r2SCAN run on Ca3Ni2 (space group No. 12) finished: V/N = 24.7 Å3/atom
r²SCAN+rVV10 run on Rb2In2As2O (space group No. 194) finished: V/N = 26.9 Å3/atom
r2SCAN run on Cu4GaSn (space group No. 63) finished: V/N = 14.2 Å3/atom
r²SCANh run on CaV2O5 (space group Pmmn) finished: V/N = 12.4 Å3/atom
r²SCAN+U run on CoOF (space group No. 4) finished: V/N = 10.3 Å3/atom
r2SCAN run on half-Heusler ZrNiSn (space group F-43m) finished: V/N = 19.1 Å3/atom; vs experiment: volume = 19.04 Å³/atom (diffraction)
rev-vdW-DF2 run on trigonal Te (space group P3121), no spin finished: V/N = 33.5 Å3/atom; vs experiment: Te (P3121): volume = 33.94 Å³/atom (diffraction)
r2SCAN run on CaMgFe4 (space group F-43m) finished: V/N = 15.9 Å3/atom
r²SCAN+rVV10 run on Pb4TiO6 (space group No. 9) finished: V/N = 18.3 Å3/atom
r2SCAN run on MgGa2SnN4 (space group No. 82) finished: V/N = 12.6 Å3/atom
r2SCAN run on rock-salt LuTe (space group Fm-3m) finished: V/N = 27.3 Å3/atom; vs experiment: volume = 26.48 Å³/atom (diffraction)
r²SCAN+U run on beta-VTeO4 finished: V/N = 13.6 Å3/atom; vs experiment: volume = 13.41 Å³/atom (diffraction)
r2SCAN run on Hf3ZrN (space group No. 8) finished: V/N = 18.8 Å3/atom
r2SCAN run on ZrTi4Be5 (space group No. 123) finished: V/N = 13.2 Å3/atom
r²SCAN+rVV10 run on LiCaN (space group No. 62) finished: V/N = 14.0 Å3/atom
HSE06 run on In2V2O7 (space group No. 227) finished: V/N = 10.7 Å3/atom
r2SCAN run on Nb5Si3 (space group No. 140) finished: V/N = 16.1 Å3/atom; vs experiment: volume = 16.03 Å³/atom (diffraction)
r²SCAN+rVV10 run on Sn2Te3 (space group No. 166) finished: V/N = 31.8 Å3/atom
r2SCAN run on Y2CSe (space group No. 194) finished: V/N = 20.3 Å3/atom
r2SCAN run on AgSn2Te3 (space group No. 164) finished: V/N = 29.2 Å3/atom
r²SCAN+rVV10 run on Ba2CaB6O12 (space group No. 148) finished: V/N = 12.2 Å3/atom; vs experiment: volume = 12.48 Å³/atom (diffraction)
HSE06 run on LaMg3(CN2)2F5 (space group No. 8) finished: V/N = 12.2 Å3/atom
HSE06+D3 run on CsC2NS2O4F6 (space group No. 15) finished: V/N = 16.6 Å3/atom; vs experiment: volume = 16.60 Å³/atom (diffraction)
r2SCAN run on CuV2O6 (space group No. 2) finished: V/N = 12.3 Å3/atom